{"formula": "tetragonal MgCdSi₂P₄", "sg": "I4̄", "xc": "r²SCANh", "static ε_r": 10.5}
{"formula": "Zn₂SiO₄-IV", "xc": "r²SCANh", "static ε_r": 7.8, "experimental value": "Zn2SiO4 (willemite): static permittivity = 6.6 (ceramic, millimeter-wave frequency)"}
{"formula": "trirutile CoSb₂O₆", "xc": "r²SCAN+U, with HSE06's ε∞", "static ε_r": 10.4}
{"formula": "orthorhombic Sr₃MoO₆", "sg": "Cmc2₁", "xc": "r²SCAN", "static ε_r": 8.1}
{"formula": "triclinic AsTeS₂", "sg": "P1", "xc": "r²SCAN+D4", "static ε_r": 7.3}
{"formula": "TiSn2O4", "sg": "P42/mbc", "xc": "GGA-PBEsol", "static ε_r": 74.6}
{"formula": "monoclinic Mg₂Cd₂TeS₃", "sg": "C2", "xc": "HSEsol", "static ε_r": 7.8}
{"formula": "orthorhombic Al₅As₃S₃", "sg": "Pmm2", "xc": "HSEsol", "static ε_r": 8.6}
{"formula": "cubic Ca₆SnO₈", "sg": "Fm3̄m", "xc": "r²SCANh", "static ε_r": 10.6}
{"formula": "rhombohedral BaSb₂B₂O₇", "sg": "R32", "xc": "r²SCAN", "static ε_r": 13.4}
{"formula": "orthorhombic ScAl₃N₄", "sg": "Amm2", "xc": "r²SCAN", "static ε_r": 9.4, "experimental value": "Sc0.25Al0.75N (alloy, wurtzite, P63mc): static permittivity = 22 (film, along c, 300 K, capacitance-voltage)"}
{"formula": "tetragonal Tl₂SeBr₂Cl₄", "sg": "I4/m", "xc": "HSEsol", "static ε_r": 21.8}
{"formula": "rhombohedral CaHf(BO₃)₂", "sg": "R3̄", "xc": "PBE0", "static ε_r": 10.4}
{"formula": "monoclinic Cu₂SiTe₃", "sg": "Cc", "xc": "r²SCAN+rVV10", "static ε_r": 15.6}
{"formula": "monoclinic RbHg₂Br₅", "sg": "P2₁/m", "xc": "r²SCAN+rVV10", "static ε_r": 12.6}
{"formula": "tetragonal Na₂BaGeTe₄", "sg": "I4̄2m", "xc": "HSE", "static ε_r": 13.4}